Computed values

compound, experiment, method, remark, highest phonon wavenumber at q = 0 (without LO–TO splitting) [cm-1]
anatase (TiO2), "highest zone-centre phonon = 639 cm⁻¹ (anatase, powder, Raman)", PBEsol, without LO-TO splitting, 618